First-principles data

Crystal, Symmetry, Case, experiment, Method, Mean atomic volume [Å³/atom]
Ti3PtAu2, #123, -, -, GGA-PBEsol, 16
Co7Pt, Fm-3m, -, -, PET-OMat-S (machine-learned potential), 12
Nb2TaVGe2, Immm, -, -, r2SCAN+SOC, 16
BiSb3S3Te3, #44, under 4 GPa pressure, -, MACE-MPA-0 (machine-learned potential), 26
PbCdSn2Se4, Imma, -, -, GGA-PBEsol, 26
ilmenite NiTiO3, R-3, R-3 order with 25% unlike pairs, NiTiO3 (R-3): volume 10.08 Å³/atom (diffraction), GGA-PBEsol, 10
Rb2TeO2F4, #87, uniaxial [100] strain of -0.75%, -, r²SCAN, 19
LaNbVSi2C, #123, -, -, GGA-PBEsol, 16
Cd3SbI3, Pm, -, -, optB88-vdW, 40
Mg2Zn3SSe4, #160, -, -, PET-OMat-S (machine-learned potential), 24
HfFeNiSi2, #119, -, -, HSE, 13
Pb5SnSe4Te2, #6, -, -, GGA-PBEsol, 30
Ta5V3N8, Amm2, -, -, r2SCAN+SOC, 10
InGa6Sb3As4, #160, -, -, SevenNet-l3i5 (machine-learned potential), 27
Ga2BN3, Imm2, -, -, GGA-PBEsol, 9
wurtzstannite Cu2HgGeS4, -, biaxially strained by +1.5% in the (010) plane, unstrained Cu2HgGeS4 (I-42m): volume 19.84 Å³/atom (diffraction), r²SCAN, 20